Crystal; Symmetry; Case; expt.; Method; Remark; Volume [A^3/atom]
orthorhombic CoCs₂Se₂; Ibam; -1.6% biaxial strain parallel to (100); -; GGA-PBEsol; not the ground state; 32.9
bcc Mo; -; at 4 GPa; Mo (Im-3m) at ambient pressure: volume = 15.57 Å³/atom (diffraction); GGA-PBE; -; 15.5
VSn3S8; P2/m; +1.5% uniaxial strain along [100]; -; PBE+D3(BJ); -; 21.2
cubic CsI₃Pb; -; -; CsI3Pb (Pnma): volume = 44.51 Å³/atom (295 K, diffraction); r2SCAN+rVV10; -; 49.8
TaW; P2/m; -; -; GGA-PBE; -; 17.1
wurtzite BeS; P6₃mc; -; -; r²SCAN; -; 14.5
SrPbTi2O6; I-42m; +2.25% biaxial strain in the (110) plane; -; GGA-PBE; -; 12.7
tetragonal O₂Zr; -; ε_[110] = +3.6%, uniaxial; unstrained O2Zr (P42/nmc): volume = 11.16 Å³/atom (diffraction); rigid-ion Morse (force field); doubtful; 11.3
Si-XII; -; -; Si (Fd-3m): volume = 20.02 Å³/atom (298 K, diffraction); GFN1-xTB (tight binding); -; 19.9
monoclinic La₈N₄O₃Se₃; Pm; -; -; MACE-MPA-0 (machine-learned potential); -; 22.7
orthorhombic CoCu₅Sn₂; Pmm2; at 2.5 GPa; -; PET-OMat-S (machine-learned potential); -; 13.8
monoclinic HfO₄V; Cm; -; -; GGA-PBEsol; -; 12.9
rhombohedral As₅Cr₆P; R32; -; -; GGA-PBEsol; -; 15.0
monoclinic O₄SiSn; P2; -; -; GGA-PBE; -; 15.1
rhombohedral FeMnO₆P₂; R3; -0.5% biaxial strain parallel to (0001); -; GGA-PBE; -; 15.5
rhombohedral Cd₄SeTe₃; R3m; +1% biaxial strain parallel to (10-10); -; PET-OMat-S (machine-learned potential); -; 35.1
TiMo3N2; Imm2; -; -; r²SCAN; -; 11.9
tetragonal HfO₄Ti; I4₁md; -; -; CHGNet 0.3.0 (machine-learned potential); -; 11.7
monoclinic AlIn₇P₆Sb₂; Pm; -; -; BLYP; -; 30.0
GaAl5As6; Pmm2; +1% uniaxial strain along [010]; -; GGA-PBEsol; -; 23.0
tetragonal Al₂Co₂CuNi; P-4m2; -; -; GGA-PBEsol; -; 13.9
SnGeSi2O8; Cmm2; -; -; rigid-ion Morse (force field); -; 9.5
rhombohedral Au₂In₃Sn; R3m; -; -; PET-OMAD-S (machine-learned potential); -; 23.6
berthierite (FeS₄Sb₂); Pnma; -2.4% biaxial strain parallel to (001); unstrained FeS4Sb2 (Pnma): volume = 21.77 Å³/atom (diffraction); GGA-PBEsol; -; 18.4